Simulation summary

According to PBE+D3(BJ), NbSSe in R3m has a N(E) within ~0.2 eV of E_F of 0.854 states/eV per atom and a mean Fermi velocity ⟨v_F⟩ of 2.474 10⁵ m/s.
At the LDA level, L12 TiPd3 in Pm-3m (remark: doubtful) shows a N(E) within ~0.2 eV of E_F of 0.314 states/eV per atom.
According to PBE, DyVSb3 in Pbcm has a cell parameter a of 12.79 Å, a b-axis lattice constant of 6.271 Å and a cell length c of 5.996 Å.
At the MACE-MPA-0 (machine-learned potential) level, ordered In0.5Ga0.5P0.5Sb0.5 in P2221 shows a volume of 28 Å³/atom.
At the PBE level, Sc3Mn2Sb3 in P63/mcm shows a volume of 21 Å³/atom.
At the PBEsol level, KSrFe4As4 in C2/m (remark: doubtful) shows a cell parameter a of 12.85 Å.
At the SevenNet-l3i5 (machine-learned potential) level, Sr2TiGeO6 in Fm-3m shows a G_VRH of 100.8 GPa, a Young's modulus (Voigt–Reuss–Hill average) of 252.1 GPa, an isotropic Poisson ratio (VRH) of 0.250, a v_L (polycrystal) of 7.415 km s⁻¹, a polycrystalline transverse sound velocity of 4.279 km s⁻¹ and an elastic-constant Debye temperature T_D of 621.0 K.
As measured, Te (P3121) has a highest zone-centre phonon of 142 cm⁻¹ (crystalline tellurium, Raman scattering). According to RPBE+D3, trigonal Te in P3121 (remark: without LO-TO splitting) has a top zone-centre optical mode of 132 1/cm.
According to PBEsol, GdGaAl2O6 in Cm has a formation enthalpy of -2.7 eV atom⁻¹.
In the lab, BaSnO3 (cubic perovskite, Pm-3m) shows an electron mass of 0.19 m_e (film, 1.6e+19 carriers per cm³, n-type, at or below this carrier density). At the revPBE level, cubic BaSnO3 in Pm-3m (-0.5% strain applied along the [001] axis) shows an electron band mass of 0.13 m_e.
According to TASK, ordered Sn0.5Ge0.5O in Cm has a calculated energy band gap of 2.6 eV.
At the PBE level, CsCl-type CsAu (+1% strain applied along the [110] axis) shows a static relative permittivity of 10.
According to rev-vdW-DF2, Al3B5N8 in Pmm2 (1 GPa) has a volume of 10 Å³/atom.
At the PBE level, Ga3P2N in Cc (-0.8% strain applied along the [010] axis) shows a cell parameter a of 6.356 Å, a b-axis lattice constant of 10.93 Å, a cell length c of 6.311 Å, a ρ_calc of 4.569 g cm⁻³, an average nearest-neighbor distance ⟨d_NN⟩ of 2.120 Å and a shortest P–neighbor distance in the first coordination shell of 2.342 Å.
At the PBE level, CrOsHgZn in P4mm (8 GPa) shows a net magnetic moment μ of 0.8 μ_B/atom.
At the PBEsol level, CuMnVF6 in P42nm shows a net magnetic moment μ of 0.8 μ_B/atom.